Calculated properties

With DFT (PBE), we obtain for monoclinic In₂AlGaO₆ in Pm a V/N of 12 Å³ per atom.
Calculations on fcc Al with vdW-DF-cx yield a density of states within about 0.2 eV of the Fermi energy of 0.392 states/eV per atom and an average Fermi velocity of 15.01 10⁵ m/s.
Calculations on monoclinic ordered Hf₀.₅Zr₀.₅Cl₄ in P2 with PBE+D3(BJ) (remark: doubtful) yield a hole effective mass (harmonic mean over directions) of 2.105 m_e.
With MACE-MPA-0 (machine-learned potential), we obtain for a (112̄0) slab of trigonal TiGeCSi in P3m1 (3.6-Å-thick slab) a surface formation energy of 1.3 J m⁻².
With MACE-MPA-0 (machine-learned potential), we obtain for a neutral Se monovacancy (VSe) in trigonal HgZnSeTe in P3m1 (36-atom simulation cell, with respect to the elemental phases) a formation energy of 1.7 eV.
Calculations on a (100) slab of tetragonal Ga₂AlPAs₂ in I4̄m2 (4.0-Å-thick slab) with DFT (PBEsol) yield a surface formation energy of 0.6 J m⁻².
With DFT (PBEsol), we obtain for a neutral S monovacancy (VS) (site 1 of 3) in rhombohedral Cd₆ZnS₇ in R3 (28-atom simulation cell, with respect to the elemental phases) a formation energy of 2.6 eV.
With DFT-LDA, we obtain for a (112̄0) slab of rhombohedral CuCrS₂ in R3m (3.5-Å-thick slab) a calculated bandgap of 0.0 eV. As measured, CuCrS2 (R3m) has a band gap of 0.83 eV (nanostructure, UV-vis-NIR absorption).
Calculations on the (100) surface of tetragonal YOF in P4/nmm (9.5 Å film) with HSE06@PBE yield an electron affinity χ of 1.0 eV.
With DFT-LDA, we obtain for a Pb dopant on a Zr site (PbZr) in rhombohedral ordered Zr₀.₅Ti₀.₅N in R3̄m (14.3% Pb substitution) a cell parameter a of 3.110 Å, a c-axis length of 15.27 Å, a ⟨d_NN⟩ (dopant site, 6-fold coordination) of 2.410 Å and a change in average atomic volume of 3.108 %.
Calculations on a (001) slab of cubic KI in Fm3̄m (14.0-Å-thick slab) with SCAN yield an electron affinity χ of 1.3 eV. When KI (Fm-3m) is measured, the electron affinity is 1.2 eV.
Calculations on the (100) surface of Cd in I4/mmm (13.4 Å film) with DFT-LDA (remark: doubtful: it includes the strain energy of another functional's geometry) yield a surface formation energy of 0.7 J m⁻². Experimentally, Cd (phase not stated) has a mean surface energy of 0.675 J/m² (563 to 573 K).
Calculations on a (010) slab of monoclinic ordered Si₀.₅Ge₀.₂₅Sn₀.₂₅ in Cm (5.1-Å-thick slab) with DFT (PBEsol) yield a calculated bandgap of 0.0 eV.
With DFT (PBEsol), we obtain for tetragonal ordered Ta₀.₅Nb₀.₅C in P4/mmm a V/N of 11 Å³ per atom.
Calculations on a neutral Si monovacancy (VSi) (site 4 of 5) in monoclinic ordered Sn₀.₅Si₂.₅N₄ in Pm (28-atom simulation cell) with PBEsol+D3(BJ) (remark: doubtful: the cell, or its vacuum, may be too small for this result) yield a net magnetic moment of the simulation cell (spin only) of 2 μ_B and a largest local magnetic moment (spin contribution) of 0.582 μ_B.
With HSE06 hybrid DFT, we obtain for the (11-20) surface of LiCaGaAs2 in P3m1 (8.3 Å film) a calculated smallest direct gap of 1.304 eV.
Calculations on a (111) slab of alpha-Cr (6.5-Å-thick slab) with DFT (PBEsol) yield a density of states within about 0.2 eV of the Fermi energy of 1.280 states/eV per atom.
Calculations on a (0001) slab of hexagonal TaSi₂ (11.0-Å-thick slab) with DFT (PBEsol) yield a density of states within about 0.2 eV of the Fermi energy of 0.735 states/eV per atom.
With DFT (PBEsol), we obtain for a (110) slab of tetragonal NbAs₂ in I4/mmm (4.8-Å-thick slab) an avg. NN distance r_NN of 2.613 Å, a slab thickness d between the centres of the outermost atoms of 2.596 Å and a shortest interatomic distance of 2.613 Å.
Calculations on a (112̄0) slab of trigonal B₃As₂Sb in P3m1 (3.5-Å-thick slab) with PET-OMAD-S+D3(BJ) (machine-learned potential) yield a surface formation energy of 1.4 J m⁻².
With DFT-LDA, we obtain for a (110) slab of β-MoNi₄ (4.1-Å-thick slab) a surface formation energy of 3.4 J m⁻².
Calculations on a (110) slab of tetragonal Si₂CGe in I4̄2d (3.5-Å-thick slab) with DFT (PBEsol) yield a surface formation energy of 1.1 J m⁻².
Calculations on a (001) slab of orthorhombic MgGeO₂ in Pnma (5.0-Å-thick slab) with DFT (PBEsol) yield an electron affinity χ of 3.0 eV.
Calculations on a neutral Cl interstitial in Mg3ICl5 in P31m (27-atom cell, from the pure elements) with PET-OMat-S+D3(BJ) (machine-learned potential) yield a formation energy of 1.2 eV.